First-principles data

According to DFT (PBEsol), a phosphorus-on-tellurium substitution (PTe) (next to 4 Cd) in Cd3HgSTe3 (P3m1) (doped with 16.7% phosphorus) has a lattice constant a of 4.396 Å, a lattice constant c of 14.58 Å, a mean distance from the doped site to its 4 nearest neighbours of 2.559 Å and a change in volume per atom of -4.267 %. At the DFT (PBEsol) level, neutral nitrogen in an interstitial position (N_{i}) in niobium carbide Nb4C3 (R-3m) (28-atom host supercell) shows a largest shift of a host atom of 0.032 Å. At the SevenNet-0 (machine-learned potential) level, the magnesium palladium oxide MgPdO2 (R-3m) shows an energy of formation of -1.3 eV/atom. According to DFT (PBEsol), an intermetallic RuCoNi(010) slab (P21/m) (slab thickness = 3.8 Å) has a density of states within about 0.2 eV of the Fermi level of 1.759 states/eV per atom, a spin polarisation near the Fermi level of -12.08 % and a largest spin moment on one atom of 1.468 μB. According to HSE03, a cadmium-on-copper substitution (CdCu) in stannite Cu2MnSnS4 (I-42m) (site fraction 1/8) has a net spin moment of the cell of 19.08 μB and a largest spin moment on one atom of 4.125 μB. According to PBE+D3(BJ), a neutral tellurium vacancy (VTe) (next to 3 Ta) in tantalum niobium telluride TaNbTe4 (P-6m2) (relative to the pure elements, supercell of 24 atoms) has a defect formation energy of 2.8 eV. At the hybrid DFT (HSE06) level, a titanium-on-aluminum substitution (TiAl) (next to 4 P) in Al2PAs (P-4m2) (site fraction 1/16) shows a computed gap between filled and empty levels of 1.622 eV, a net spin moment of the cell of 1 μB and a largest spin moment on one atom of 0.851 μB. At the PET-OMAD-S+D3(BJ) (machine-learned potential) level, a neutral selenium vacancy (VSe) (3-fold site) in rhombohedral Sb2Se3 (35-atom supercell, Se-rich conditions) shows a defect formation energy of 1.5 eV. At the PBEsol+D3 level, a Cd2Zn2S3Te(11-20) slab (P3m1) (slab thickness = 8.1 Å) shows an electron affinity of 3.9 eV. According to PBE+D3(BJ), the (100) face of tin germanide SnGe2 (C2/m) (12.6 Å film with H-terminated surfaces) (remark: doubtful: it includes the strain energy of another functional's geometry) has a surface energy relative to the bulk and H2 molecules of 0.628 J/m². As measured, bulk SiO2 (quartz, P3121) has a band gap of 9.0 eV (approximate). At the TPSS level, an α-cristobalite SiO2(001) slab (slab thickness = 8.9 Å) shows a computed band gap of 4.0 eV. According to DFT (PBE), a cubic RbBH4(001) slab (F-43m) (slab thickness = 10.4 Å) has a computed band gap of 5.6 eV. According to DFT (PBEsol), a t-HfO2(100) slab (slab thickness = 9.0 Å) has an ionization energy of 5.1 eV. According to LAK, the (11-20) face of indium gallium aluminum arsenide InGaAlAs3 (P3m1) (slab thickness = 8.2 Å) has an electron affinity of 3.8 eV. According to r2SCAN+D3(BJ), a zinc-on-aluminum substitution (ZnAl) (site 4 of 4) in Al4Se3S (P3m1) (site fraction 1/16) has a net spin moment of the cell of 1 μB and a largest spin moment on one atom of 0.068 μB. According to DFT-LDA, a FeB-type HfSi(100) slab (slab thickness = 6.8 Å) has a work function of 2.8 eV. At the DFT (PBE) level, a neutral Sb vacancy (site 3 of 3) in a sheet of ScSb3Se2Te4 (20-atom cell) (remark: doubtful: the cell, or its vacuum, may be too small for this result) shows a net spin moment of the cell of 1 μB and a largest spin moment on one atom of 0.255 μB. At the PBE+D3 level, Ge2N2O (Cmc21) (remark: doubtful: it includes the strain energy of another functional's geometry) shows an energy of formation of -0.5 eV/atom. When LiNbO3 (R3c) is measured, the optical gap is 3.78 eV. According to mBJ, rhombohedral LiNbO3 (R3c) has a computed band gap of 4.2 eV. At the SevenNet-0 (machine-learned potential) level, the (100) face of lithium gallium aluminum oxide Li3GaAl2O6 (C2/m) (slab thickness = 4.3 Å) shows a surface energy of 1.7 J/m2. In experiments on GeO2 (rutile, P42/mnm), the band gap is 4.68 eV. At the GLLB-SC level, GeO2 (C2221) shows a computed band gap of 6.4 eV. At the DFT (PBEsol) level, intermetallic AgCu2Sn (P21/m) (remark: doubtful: it includes the strain energy of another functional's geometry) shows an energy of formation of 0.0 eV/atom. At the DFT (PBE) level, the (010) surface of Ni2GeSi (P21/m) (8.4 Å film) (remark: doubtful: it includes the strain energy of another functional's geometry) shows a surface energy of 1.6 J/m2. According to DFT (PBE), a ScV2N2Br(11-20) slab (P-6m2) (slab thickness = 9.4 Å) has a computed band gap of 0.0 eV. According to SevenNet-l3i5 (machine-learned potential), intermetallic Au3Mg2Zn (P-3m1) has a volume of 17 Å³/atom. At the PET-OMat-S (machine-learned potential) level, the zirconium chromium nitride Zr4CrN5 (Immm) shows a bulk modulus of 232 GPa. At the DFT (PBEsol) level, a phosphorus-on-sulfur substitution (PS) in Sn2S3Te (R-3m) (site fraction 1/12) shows a computed gap between filled and empty levels of 0.000 eV. According to DFT (r2SCAN), the (101) face of lanthanum manganese silicide LaMn2Si2 (I4/mmm) (slab thickness = 7.4 Å) (remark: doubtful: it includes the strain energy of another functional's geometry) has a surface energy of 1.5 J/m2. Experiment gives CrSBr (Pmmn) an optical gap of 1.32 eV (film, 7 layers, 4 K, micro-photoluminescence). According to hybrid DFT (HSE06), a sheet of CrSBr (Pmmn) (2 layers) has a computed band gap of 1.8 eV. At the DFT-LDA level, Mn substituting for Ti in TiTaW2Mo4 (R-3m) (1 in 4) (remark: doubtful) shows a substitution energy of 1.3 eV. At the PW91 level, a TlGaSeTe(100) slab (P4/mbm) (slab thickness = 4.2 Å) shows an ionization energy of 5.3 eV. At the DFT (PBEsol) level, an ultrathin sheet of indium aluminum phosphide InAl2P3 (P3m1) (1-layer) (remark: doubtful) shows a density of states within about 0.2 eV of the Fermi level of 0.355 states/eV per atom.